Measurements on TaN (P-62m) find a volume of 11.34 Å³/atom (diffraction).
Task: estimate the GGA-PBEsol result for epsilon-TaN (P-62m, No. 189).
Answer: mean atomic volume 11 A^3/atom

Task: estimate the PBE+D3(BJ) result for a sheet of ordered MgBr0.5Cl1.5 (C2/m, No. 12) (1-layer).
Answer: valence band maximum below the vacuum level 7.9 eV

In experiments on bulk PbS (rocksalt, Fm-3m), the smallest direct gap is 0.41 eV (300 K).
Task: estimate the HSE result for the (001) surface of galena (PbS) (Fm-3m) (12.0 Å film).
Answer: calculated smallest valence-to-conduction band gap at the same k-point 1.946 eV

Task: estimate the GGA-PBEsol result for a (110) slab of MnCoPdNi (Pmm2, No. 25) (film thickness 8.5 Å).
Answer: electronic density of states near the Fermi level (within about 0.2 eV) 0.978 states/eV per atom, spin polarization near the Fermi level -52.50 % and largest atomic spin magnetic moment 3.744 Bohr magnetons

Task: estimate the GGA-PBEsol result for a (11-20) slab of Pb3S2Se (P-3m1, No. 164) (film thickness 6.3 Å).
Answer: vacuum work function 4.2 eV

Task: estimate the r²SCAN result for Sr2TiFeO6 (Fm-3m, No. 225).
Answer: electronic density of states near the Fermi level (within about 0.4 eV) 0.159 states/eV per atom, spin polarization near the Fermi level 89.85 % and largest atomic spin magnetic moment 3.257 Bohr magnetons

Q: What does DFT-LDA give for ordered In0.5Ga0.5Se (Pm, No. 6)?
A: The calculated widest gap in the density of states around EF is 0.298 eV and the calculated HOMO-LUMO gap is 0.298 eV.

Task: estimate the GGA-PBEsol result for a (11-20) slab of 2H delafossite CuAlO2 (film thickness 7.1 Å).
Answer: EA 3.2 eV

Q: What does PBE+D4 give for neutral antisite Zn on the Mg sublattice (Zn_{Mg}) (site 2 of 3) in Mg5ZnO6 (Cmmm, No. 65) (24-site supercell, all Δμ = 0 relative to the elemental phases) (remark: doubtful: it includes the strain energy of another functional's geometry)?
A: The ΔEf is 2.6 eV.

Task: estimate the r²SCAN+SOC result for a (0001) slab of ScSn3 (P63/mmc, No. 194) (film thickness 11.3 Å).
Answer: electronic density of states near the Fermi level (within about 0.2 eV) 0.680 states/eV per atom

Q: What does GGA-PBE give for a (100) slab of CrPAs (C2/m, No. 12) (film thickness 14.6 Å) (remark: doubtful)?
A: The electronic density of states near the Fermi level (within about 0.2 eV) is 0.475 states/eV per atom.

Q: What does DFT-LDA give for Sb substituting for Cd (site 4 of 5) in Cd5ZnTe6 (P3m1) (20% Sb)?
A: The ⟨d⟩ from the doped site to its 4 NNs is 3.059 Å and the per-atom volume change ΔV/V0 is -0.375 %.

Task: estimate the HSE03 result for In3P2As (I-4m2, No. 119).
Answer: calculated smallest valence-to-conduction band gap at the same k-point 0.713 eV

Q: What does GGA-PBEsol give for the (110) surface of RuCoAl2 (P4/mmm) (4.1 Å film)?
A: The mean distance to the closest neighbouring atom is 2.428 Å, the film thickness (nucleus to nucleus) is 2.214 Å and the minimum interatomic distance is 2.398 Å.

Q: What does r²SCAN give for a neutral N vacancy (V_{N}) (site 1 of 8) in ordered Sc0.125Ga0.5Al0.375N (Pm, No. 6) (supercell of 32 atoms)?
A: The average outward displacement of the defect's nearest neighbors is -0.108 Å and the largest displacement magnitude among host-lattice atoms is 0.133 Å.

Q: What does GGA-PBE give for a (010) slab of HfMoSi (Pnma, No. 62) (film thickness 6.9 Å)?
A: The electronic density of states near the Fermi level (within about 0.2 eV) is 0.573 states/eV per atom.

Q: What does r²SCAN give for a (001) slab of Cu2NiSn (Cmcm, No. 63) (film thickness 4.3 Å)?
A: The vacuum work function is 4.5 eV.

Q: What does optB88-vdW give for a sheet of CuScAsCl (R3m, No. 160) (1-layer)?
A: The cleaving energy is 0.4 J/m^2.

Measurements on Mg0.5Zn0.5O (alloy, P63mc) find a band gap of 4.5 eV (film).
Task: estimate the PBEsol+D3(BJ) result for a (11-20) slab of ordered Mg0.5Zn0.5O (R-3m, No. 166) (film thickness 8.9 Å).
Answer: calculated smallest valence-to-conduction band gap at the same k-point 1.223 eV

Q: What does GGA-PBEsol give for a (11-20) film of LiGaS2 (thickness ≈ 8 Å, indices referred to the ordered cell, O substituted for the outermost S)?
A: The valence band maximum below the vacuum level is 5.8 eV.

Task: estimate the GGA-PBEsol result for Pb6SeSTe4 (Cmmm).
Answer: mean atomic volume 31 A^3/atom

Task: estimate the GGA-PBE result for MgCd2SeTe2 (P3m1, No. 156).
Answer: direction-averaged hole mass mh (harmonic mean) 0.221 m_e, Voigt–Reuss–Hill shear modulus 13.96 GPa, Young's modulus (Voigt–Reuss–Hill average) 37.25 GPa, C11 60.36 GPa and C12 28.36 GPa

Q: What does GGA-PBEsol give for Ti at the In position (Ti_{In}) in tetragonal LiInO2 (with 12.5% titanium) (remark: doubtful)?
A: The total spin magnetic moment of the cell is 0.344 Bohr magnetons and the largest atomic spin magnetic moment is 0.184 Bohr magnetons.

Task: estimate the GGA-PBEsol result for a (11-20) film of Ga2AlP2Sb (thickness ≈ 8 Å, indices referred to the ordered cell, Bi substituted for the outermost Sb).
Answer: valence band maximum below the vacuum level 4.8 eV